Calculated properties

crystal  symmetry  case  functional  remark  result  experiment
CoPt3Ni2  P4/mmm  (110) surface, 7.5 Å film  EAM (force field)  -  surface formation energy 2.50 J m-2  -
diiridium phosphide (Ir2P)  -  (111) surface slab, thickness ~10 Å, Co replacing the outermost Ir atoms  PW91  -  near-Fermi-level density of states (DOS, window half-width ≈ 0.2 eV) 0.850 states/eV per atom; spin polarization near EF -61.53 %; maximum atom-resolved spin moment 1.120 μB  -
β-anhydrous magnesium chloride  -  2D form, layer count 4  HSE06@PBE  -  CBM depth below vacuum 1.94 eV  -
bcc elemental iron  -  (001) surface plane, 14.2-Å-thick slab  DFT-PBE  -  surface formation energy 2.52 J m-2  Fe (δ, Im-3m): mean surface energy 2.08 J/m² (polycrystal)
Al2CuRu  P4/mmm  -  DFT-PBEsol  -  ΔHf -0.51 eV atom⁻¹  -
ScY2NaS4  C2/m  (010) surface plane, 9.7-Å-thick slab  PET-OMat-S (machine-learned potential)  -  surface formation energy 0.88 J m-2  -
stishovite (silicon(IV) oxide)  P42/mnm  -  HSE06+D4  -  theoretical widest gap in the density of states around EF 7.663 eV; theoretical HOMO-LUMO gap 7.663 eV  optical gap 8.75 eV (single crystal, 290 K, optical absorption threshold)
MnCdTe2  P-3m1  (11-20) surface plane, 8.3-Å-thick slab  DFT-PBEsol  -  electron work function 4.94 eV  -
ordered Mg0.25Zn0.75O  Pm-3m  -  DFT-PBE  -  unit cell dimension a 4.313 angstrom  -
PbSn3I8  P-3m1  -  PBE+D3(BJ)  -  bulk modulus B0 14 GPa  -
PtCu3  P2/m  (100) surface, 4.2 Å film  DFT-r2SCAN  -  near-Fermi-level density of states (DOS, window half-width ≈ 0.2 eV) 0.637 states/eV per atom  -
BiAu2Ag2K8Sb3  Cm  -  DFT-r2SCAN  doubtful: it includes the strain energy of another functional's geometry  mixing energy relative to K4AgAuSb2 and K4AgAuBi2 in the C2/m structure 0.579 meV atom⁻¹  -
FeB-type hafnium monosilicide  -  (001) surface plane, 5.2-Å-thick slab  DFT-PBE  -  surface formation energy 2.28 J m-2  -
wurtzite aluminium arsenide  -  (10-10) surface plane, 13.9-Å-thick slab  WC  -  valence band maximum below the vacuum level 5.35 eV  AlAs (F-43m): ionisation energy 6 eV
NbMoS2Se2  P-6m2  neutral Mo vacancy, 24-atom cell  vdW-DF-cx  -  near-Fermi-level density of states (DOS, window half-width ≈ 0.4 eV) 0.695 states/eV per atom  -
ordered LiAlSi1.5Ge0.5O6  P1  -  DFT-PBE  -  ΔHf -2.61 eV atom⁻¹  -